Computed values

Measurements on TaRu (P4/mmm) at ambient pressure find a volume of 15.79 Å³/atom (diffraction). Within BLYP, TaRu [P4/mmm] (at 8 GPa) is found to have a volume of 16.1 Å³ per atom.

Within PBEsol+D3(BJ), wurtzite BeO [P63mc] (remark: doubtful: it includes the strain energy of another functional's geometry) is found to have an energy relative to the P42/mnm structure of -45.94 meV/atom.

Rb₂Na₂Ag₂SbP [Pm] was studied in PET-MAD-S 1.6+D3(BJ) (machine-learned potential), where its formation energy equals -0.42 eV per atom.

BaSn₃S₄ [Cmmm] was studied in AM05, where its shear modulus (Hill average) equals 26.95 GPa, its Young's modulus (Hill average) equals 69.24 GPa, its Poisson's ratio (Hill average) equals 0.285, its longitudinal speed of sound in a polycrystal equals 4.291 km/s, its transverse speed of sound in a polycrystal equals 2.354 km/s and its elastic Debye temperature equals 261.9 K.